Calculated properties

With r²SCAN, we obtain for ZnRh2Ba2 (R-3m) ((0001)-plane biaxial strain: -2.4%, cell clamped out of plane) a lowest optical phonon frequency at Γ (imaginary shown as negative) of 28.03 cm^-1.

With r²SCAN, we obtain for V2NbSi6 (C222) a room-temperature resistivity of 42.5 micro-ohm cm.

With rSCAN, we obtain for GaAlFe6Si4 (I4/mmm) a N(E) within ~0.4 eV of E_F of 0.577 states/eV per atom.

With r2SCAN+D3(BJ), we obtain for InAlS3 (C2/m) a calculated band gap of 1.87 eV.

With r²SCAN, we obtain for SrCa4O5 (I4/m) a formation energy per atom of -3.15 eV per atom.

With RPA@r2SCAN, we obtain for CsIO3 (R3m) a formation energy per atom of -1.09 eV per atom. In the lab, CsIO3 (phase not stated) shows a formation enthalpy of -525.9 kJ/mol (298 K).

Calculations on V3Si5Ge (C2) with GGA-PBEsol yield a formation energy per atom of -0.52 eV per atom.

Calculations on Ga (Cmcm) (at 6 GPa) with r²SCAN (remark: without LO-TO splitting) yield a highest-frequency Γ mode without LO–TO splitting of 220 cm^-1. As measured, Ga (Cmce) at ambient pressure has a highest zone-centre phonon of 246 cm⁻¹ (Raman scattering).

Calculations on Sn4S7Se (R3m) (P = 3 GPa) with GGA-PBEsol yield an average volume per atom of 22.1 Å^3/atom.

With HSE, we obtain for Al2Bi2BaO7 (R32) ((0001)-plane biaxial strain: +0.75%) a calculated band gap of 4.66 eV.

With GGA-PBEsol, we obtain for AlGa3P2N2 (Cmm2) a formation energy per atom of -0.40 eV per atom.

With GGA-PBEsol, we obtain for CdCu2SiS2Se2 (Fmm2) (P = 1 GPa) a lowest optical phonon frequency at Γ (imaginary shown as negative) of 46.02 cm^-1.

Calculations on Zn3Hg2MgTe6 (P3m1) (uniaxially strained by -3.6% along [0001], zero transverse strain) with BLYP+U yield a ΔE vs. the undeformed cell of 9.586 meV atom⁻¹ and a uniaxial stress σ (positive in tension) of -2.491 GPa.

Calculations on Zn4Hf3SnO12 (P-1) with r²SCAN yield an effective mass of electrons of 0.32 m_0.

With SevenNet-l3i5 (machine-learned potential), we obtain for Al5RuTaTi (P4/mmm) an average volume per atom of 15.4 Å^3/atom.

Calculations on Ag3CuIn2 (Pm) (+2.25% shear strain between [001] and [010]) with HSE yield a N(E) within ~0.2 eV of E_F of 0.228 states/eV per atom, a ΔE vs. the undeformed cell of 1.033 meV atom⁻¹ and a shear stress component of 0.713 GPa.

With optB88-vdW, we obtain for CrTiNa2Te4 (P2/m) a calculated band gap of 0.00 eV.

With r²SCAN, we obtain for sinoite (Si2N2O) ((100)-plane biaxial strain: +0.8%) a lowest optical phonon frequency at Γ (imaginary shown as negative) of 174.0 cm^-1, an average lattice thermal conductivity at 300 K of 90.16 W m⁻¹ K⁻¹ and a directionally averaged lattice thermal conductivity at 300 K without isotope scattering of 91.71 W m⁻¹ K⁻¹.

With GGA-PBEsol, we obtain for In3Ni2Sr (P6/mmm) a C33 of 122.0 GPa, a C44 of 53.02 GPa, an intraband plasma frequency ω_p (isotropic average) of 5.216 eV, an unscreened plasma energy in the basal plane of 4.749 eV, a c-axis unscreened plasma energy of 6.041 eV and a direction-averaged resistivity scaling figure of merit (ρ_0λ) of 11.04 10⁻¹⁶ Ω m².

With r²SCAN, we obtain for Pb3Ge11 (R3m) a N(E) within ~0.4 eV of E_F of 0.113 states/eV per atom.

Calculations on AlB2-type ScB2 with GGA-PBEsol yield an average volume per atom of 9.9 Å^3/atom. In experiments on it, the volume is 10.08 Å³/atom (diffraction).

Calculations on AlGa5N6 (Cmmm) with HISS yield a calculated direct gap E_g,dir of 3.412 eV.

Calculations on Al2GaInP3As (Cm) with TASK yield a calculated band gap of 2.26 eV.

With GGA-PBEsol, we obtain for Ti2Si5C7 (R3m) (remark: doubtful) a total (electronic + ionic) dielectric constant of 16.2.

Calculations on vacancy-ordered double perovskite Cs2TeCl6 (Fm-3m) with GGA-PBEsol yield an average volume per atom of 31.5 Å^3/atom. As measured, Cs2TeCl6 (Fm-3m) has a volume of 31.65 Å³/atom (diffraction).

With GGA-PBEsol, we obtain for rutile SnO2 (P42/mnm) (ε_[110] = +1.6%, uniaxial) (remark: without LO-TO splitting) a highest-frequency Γ mode without LO–TO splitting of 720 cm^-1. As measured, unstrained SnO2 (rutile, P42/mnm) has a highest zone-centre phonon of 782 cm⁻¹ (single crystal, B2g, Raman active).

Calculations on SnHf2S3Se3 (R3) with HSE yield a calculated direct gap E_g,dir of 1.663 eV and a m_h* (harmonic average over directions) of 0.344 m_0.

With GGA-PBEsol, we obtain for Mn2N (Pnnm) a N(E) within ~0.2 eV of E_F of 0.817 states/eV per atom, a degree of spin polarisation around E_F of 7.25 %, a G_Hill of 114.0 GPa, a Hill Young's modulus E_H of 294.8 GPa, a highest spin magnetic moment among all atomic sites of 1.677 μ_B and a Poisson's ratio (Voigt–Reuss–Hill average) of 0.293. In experiments on Mn2N (orthorhombic, Pbcn), the ordered moment is 1.6 μB (for Mn, 120 K).

With r2SCAN+D3(BJ)-ATM, we obtain for Sn2SiS3Se3 (P3m1) a formation energy per atom of -0.45 eV per atom.

Calculations on Ca2ScAg3 (P4/mmm) with HSE yield an average volume per atom of 24.0 Å^3/atom.

With r²SCAN, we obtain for In2Rh2LaB (P4/mmm) an average volume per atom of 18.9 Å^3/atom.

Calculations on PtNiSi (P3m1) with r²SCAN yield a formation energy per atom of -0.54 eV per atom.